Simulation summary

With GGA-PBEsol, we obtain for dhcp Al (P63/mmc) (+2% isotropic strain within the (0001) plane) (remark: without LO-TO splitting) a top zone-centre optical mode of 335 1/cm.
Calculations on Ga4SeS3 (P3m1) (+1.2% biaxial strain in the (0001) plane) with PET-OMAD-S+D3(BJ) (machine-learned potential) yield an average volume per atom of 21.3 Å³/atom.
With GGA-PBEsol, we obtain for AuBiS2 (P3m1) (remark: doubtful) a cell parameter a of 4.168 Å and a c lattice constant of 6.923 Å.
Calculations on SnGeS2 (Pmc21) (in the PbGeS2 lattice) with PBE0@PBE yield a calculated energy gap of 2.07 eV.
With PET-MAD-S 1.6 (machine-learned potential), we obtain for Ti2SiGe (C2/m) (-1.2% isotropic strain within the (001) plane) an average volume per atom of 15.0 Å³/atom.
Calculations on rutile TiO2 with GGA-PBEsol yield a heat of formation of -3.11 eV atom⁻¹. When it is measured, the formation enthalpy is -945 kJ/mol (rutile, 298 K).
Calculations on CrMoC (I-4m2) with PET-OMat-S (machine-learned potential) yield a K0 of 205 GPa.
Calculations on ScRuFe2O6 (R3) with GGA-PBE yield a DOS within ~0.2 eV of EF of 0.428 states/eV per atom, a spin polarization near the Fermi level of -77.51 % and a largest on-site spin moment of 3.609 Bohr magnetons.
Calculations on CdHfO2Se (P4/mmm) with GGA-PBEsol yield a heat of formation of -1.84 eV atom⁻¹.
With GGA-PBE, we obtain for LaBiS3 (P3m1) (in the LaYS3 lattice) a lowest q = 0 optical phonon frequency ν_opt (minus sign if imaginary) of 59.17 1/cm and a mean electronic dielectric constant ε∞ of 10.07.
With r2SCAN+D3(BJ), we obtain for trigonal Se (at p = 6 GPa) a cell parameter a of 3.861 Å, a c lattice constant of 5.109 Å, a mass per unit volume of 5.965 g/cc, a mean nearest-neighbour (NN) spacing of 2.414 Å, a distance from selenium to the closest atom in its first coordination shell of 2.414 Å and a maximum first-shell Se–neighbour separation r_max of 2.414 Å. Experimentally, Se (P3221) at ambient pressure has a = 4.355, c = 4.949 Å (diffraction). Experimentally, Se (metallic, P3121) at ambient pressure has a density of 4.79 g/cm³ (298 K).
With DFT-LDA, we obtain for PtNi5Si3 (Amm2) (remark: doubtful: it includes the strain energy of another functional's geometry) a heat of formation of -0.61 eV atom⁻¹.